First-principles data

Na5Ge4Cl (space group P-42m) by DFT (PBE) → average volume per atom 28.3 Å³ per atom
BaHgGeSe4 (space group I-4) by DFT (PBE) → volumetric mass density 5.54 g/cm3, formation energy ΔE_cp relative to the most competing phases 11 meV atom⁻¹, cohesion energy 3.14 eV per atom; vs expt.: BaHgGeSe4 (orthorhombic, Ama2): density 5.812 g/cm³ (153 K, calculated from lattice parameters, X-ray)
tetragonal Al2MgS4 (space group I-4) by r2SCAN+rVV10 → calculated bandgap energy 3.76 eV; vs expt.: Al2MgS4 (Pnma): band gap 4.14 eV (single crystal, 300 K, optical energy gap)
β-ZrNCl by HSE06 hybrid DFT → calculated bandgap energy 2.77 eV; vs expt.: band gap 2.5 eV
cubic VTiSr2O6 (space group Fm-3m), double counting: following, kelvin: 600 by PBEsol+DMFT at 600 K → DMFT magnetic-ion character of the band-edge states (lesser of the two edge values, 0 if there is no gap or a broad band defines it) 76 %
tetragonal TaGeAs (space group I4mm) by r2SCAN meta-GGA → shear elastic modulus 104.5 GPa, E 256 GPa
tetragonal HgCu2I4 (space group I-42m), gap: HSE06, wavelength: 1550, thickness: 500 by r2SCAN+rVV10 with independent particles and HSE06's gap → independent-particle electronic dielectric constant 5.93
trigonal IrCs2F6 (space group P-3m1) by DFT (PBE) → volumetric mass density 5.20 g/cm3, formation energy ΔE_cp relative to the most competing phases 6 meV atom⁻¹, cohesion energy 3.95 eV per atom